When a silicon dopant on a germanium site (Si_Ge) (4-fold site) in LaLiGe2 (Pnma, no. 62) (1 of 16 replaced) is calculated with PBEsol, the ΔE_sub is 0.20 eV. When a strontium dopant on a rubidium site (Sr_Rb) in KRb4F5 (I4/m, no. 87) (1 of 12 replaced) is calculated with r²SCAN, the lattice parameter a is 8.890 Å, the c is 5.611 Å, the average distance from the dopant site to its 6 nearest neighbors is 2.453 Å and the relative change in mean atomic volume is 2.308 %. When AlIr4(001) (I4/m, no. 87) (slab thickness = 9.6 Å) is calculated with HSE06, the computed bandgap is 0.00 eV. We ran PBEsol on a (100) film of Sc2PdSi2 (about 13 Å thick (on the ordered crystal's own axes), with Lu for the outermost Sc) and found that its ⟨dNN⟩ is 2.567 Å, its z_max − z_min of the atomic positions is 11.69 Å and its substituent–host NN distance in the slab is 2.861 Å. When the (100) surface of MgAc2O4 (I4/mmm) (7.9 Å film) is calculated with SOGGA, the ionization potential is 4.08 eV. We ran r²SCAN+rVV10 on a neutral Mg vacancy (site 2 of 5) in Mg14AgIn (P4/mmm) (32-atom cell, from the pure elements) (remark: doubtful: it includes the strain energy of another functional's geometry) and found that its formation enthalpy is 1.02 eV. We ran HSE06 on the (010) surface of SrPb4Se5 (Immm) (6.1 Å film) and found that its computed bandgap is 1.85 eV. We ran TM on the (100) surface of TiV5 (Cmmm) (6.4 Å film) and found that its density of electronic states g(E) within roughly 0.2 eV on either side of the Fermi level is 1.688 states/eV per atom. We ran HSE06 on SrRhPdP2 (I-4m2) (remark: doubtful: it includes the strain energy of another functional's geometry) and found that its ΔHf is -0.94 eV per atom. When Mo5WTa6 (Immm, no. 71) is calculated with PET-OMAD-S (machine-learned potential), the ΔHf is -0.15 eV per atom. Experimentally, undoped BiTaO4 (P-1) has a band gap of 2.77 eV (powder, UV-visible diffuse reflectance). We ran r²SCAN+rVV10 on a niobium dopant on a bismuth site (Nb_Bi) (site 1 of 2) in triclinic bismuth orthotantalate (1 of 4 replaced) and found that its computed largest eigenvalue gap in the neighborhood of the Fermi level is 2.427 eV and its computed occupied-unoccupied gap is 0.533 eV. When IrCuS2(100) (C2/m, no. 12) (slab thickness = 11.7 Å) is calculated with HSE06, the E_vac − E_CBM is 2.93 eV. When Sn6Au3Pd(001) (P2_1/c, no. 14) (slab thickness = 14.4 Å) is calculated with r²SCAN (remark: doubtful: the cells may differ in a second way, such as a distortion that only some of them made, so their differences needn't come from the stated change), the work function Φ is 4.23 eV. When a zirconium dopant on an yttrium site (Zr_Y) in Ag5Y2Mg (I4/mmm, no. 139) (1 of 8 replaced) is calculated with PBEsol, the ΔE_sub is 0.89 eV. When the (100) surface of SrSnS2F (P4/nmm) (3.9 Å film) is calculated with r²SCAN+SOC, the surface formation energy is 0.49 J m-2. When a (0001) slab of elemental barium (≈14-Å-thick layer) is calculated with MS-PBEl, the computed bandgap is 0.00 eV.